Computed values

Task: estimate the r2SCAN+D3(BJ) result for HgCl2 (Cmc21, No. 36).
Answer: ρ 5.383 g/cc, b lattice parameter 6.477 Å and cell parameter along the c axis 11.23 Å
Measurements on HgCl2 (orthorhombic, Pnma) find a density of 5.44 g/cm³ (298 K).

Q: What does PET-OMat-S (machine-learned potential) give for ordered PbS0.125Se0.875 (P-6m2, No. 187)?
A: The formation energy is -0.5 eV/atom.

Task: estimate the PBEsol result for Ru7Ni (Fm-3m).
Answer: formation energy 0.2 eV/atom

Task: estimate the r²SCAN result for monoclinic NbAlO4 (C2/m, No. 12) ([010] axis strained uniaxially by -0.8%).
Answer: lattice parameter along the a axis 12.17 Å, b lattice parameter 3.734 Å, cell parameter along the c axis 6.492 Å, ρ 4.350 g/cc, mean nearest-neighbour (NN) spacing 1.857 Å and min. Al–1NN distance 1.840 Å
When NbAlO4 (C2/m) is measured, a = 12.156, b = 3.735, c = 6.489 Å (X-ray powder diffraction, on the paper's own axes).

Task: estimate the HSEsol result for Pd2Rh2Cu (Cmcm).
Answer: calculated band gap 0.0 eV

Task: estimate the r²SCAN result for NiTiO3 (R32) (-4.5% biaxial strain in the (0001) plane, other dimensions held) (remark: not the ground state).
Answer: mean nearest-neighbour (NN) spacing 1.899 Å, min. O–1NN distance 1.883 Å and d_max from O to its first coordination shell 2.059 Å

Q: What does PBEsol give for BaHSeBr (P63mc, No. 186)?
A: The formation energy is -1.4 eV/atom.

Task: estimate the PET-OMat-S+D3(BJ) (machine-learned potential) result for SbNO2F6 (Cmmm, No. 65) (at p = 2 GPa).
Answer: atomic volume 13 Å3/atom

Task: estimate the r²SCAN result for RhTa4Si (I422, No. 97).
Answer: stiffness matrix element C33 364.5 GPa, stiffness matrix element C44 103.4 GPa, ν (Hill average) 0.323, longitudinal wave velocity of the polycrystalline aggregate 4.995 km/s, speed of sound (shear waves, polycrystal) 2.556 km/s and θD from elastic constants 334.3 K

Task: estimate the HSE06 result for InZr2N MAX phase ([0001] axis strained uniaxially by +1%).
Answer: calculated band gap 0.0 eV

Q: What does TM give for Co2FeAl (Fm-3m)?
A: The magnetization M is 1.2 Bohr magnetons per atom.
In experiments on Co2FeAl (Fm-3m), the saturation moment per atom is 1.32 μB (L2_1, 4 K).

Task: estimate the PET-OMat-S (machine-learned potential) result for Co6FePd (Cmmm, No. 65).
Answer: atomic volume 12 Å3/atom

Q: What does HSE06 give for Mn3Se4 (Fd-3m, No. 227) (remark: not the ground state)?
A: The magnetization M is 1.9 Bohr magnetons per atom.

Task: estimate the WC result for Al6PdCa (P4/mmm, No. 123).
Answer: mean density of states in a window of roughly ±0.2 eV centred on EF 0.295 states/eV per atom

Task: estimate the PET-MAD-S 1.6 (machine-learned potential) result for CuPt5P (P4/mmm, No. 123) (+0.75% equibiaxial strain in (001)).
Answer: atomic volume 15 Å3/atom

Q: What does r²SCAN give for C20H20F6O4PS12 (P-1, No. 2)?
A: The mean density of states in a window of roughly ±0.4 eV centred on EF is 0.068 states/eV per atom.

Q: What does r²SCAN give for ZrCdSi2O7 (C2, No. 5)?
A: The atomic volume is 12 Å3/atom.

Task: estimate the r2SCAN-L result for NaInBiH (P63mc).
Answer: electron effective mass 0.03 mₑ

Q: What does r²SCAN give for Nb4Co4SiGe3 (P-43m) (remark: doubtful)?
A: The harmonic average of the effective mass of holes over crystal directions is 0.564 mₑ.

Q: What does HSE06 give for SnZn2Au (P4/mmm, No. 123) (remark: doubtful: it includes the strain energy of another functional's geometry)?
A: The formation energy is 0.0 eV/atom.

Task: estimate the vdW-DF3-opt2 result for K5H4Cl (R-3m, No. 166).
Answer: formation energy -0.7 eV/atom

Q: What does HSE06 give for Cd2ZnS2Te (P3m1) (-1.5% uniaxial strain along [1-100])?
A: The calculated band gap is 0.4 eV.

Task: estimate the LDA result for ZnScPdNi (F-43m).
Answer: mean density of states in a window of roughly ±0.2 eV centred on EF 0.648 states/eV per atom and Fermi-surface average of vF 5.109 10⁵ m/s

Task: estimate the r²SCAN result for LiLuO2 (I41/amd) (+1.5% biaxial strain in the (110) plane).
Answer: electron effective mass 0.44 mₑ

Q: What does HSE06 give for TiScPbBaO6 (F-43m, No. 216)?
A: The formation energy is -2.6 eV/atom.

Q: What does r²SCAN give for SnSc3 (Pm-3m, No. 221)?
A: The formation energy is -0.4 eV/atom.

Task: estimate the PET-MAD-S 1.6 (machine-learned potential) result for Ga3PdSr2 (Fmmm, No. 69).
Answer: lowest optical phonon frequency at Γ (imaginary shown as negative) 56.75 cm⁻¹

Q: What does r2SCAN+rVV10 give for Cd3STe2 (Imm2, No. 44) (-2% equibiaxial strain in (001))?
A: The electron effective mass is 0.10 mₑ.

Task: estimate the r2SCAN-L result for rutile TaO2.
Answer: mean density of states in a window of roughly ±0.2 eV centred on EF 0.373 states/eV per atom

Task: estimate the PBEsol+DMFT result for ZnCo3Y4 (Pmm2, No. 25).
Answer: maximum long-time d-shell magnetic moment in the paramagnetic phase 0.354 μ_B, highest instantaneous on-site magnetic moment of the d electrons 1.460 μ_B and ratio of the quasiparticle effective mass to the band mass 1.353

Q: What does SevenNet-0 (machine-learned potential) give for HgZn5S4Se2 (P3m1, No. 156)?
A: The VRH shear modulus G is 22.65 GPa, the modulus of elasticity (Hill average) is 60.35 GPa, the stiffness matrix element C11 is 91.38 GPa, the stiffness matrix element C12 is 47.62 GPa, the stiffness matrix element C13 is 39.02 GPa and the stiffness matrix element C33 is 105.4 GPa.

Task: estimate the rVV10 result for CBrN (I4mm, No. 107).
Answer: stiffness matrix element C11 6.06 GPa, stiffness matrix element C12 8.13 GPa, stiffness matrix element C13 1.33 GPa, stiffness matrix element C33 87.32 GPa and stiffness matrix element C44 -1.66 GPa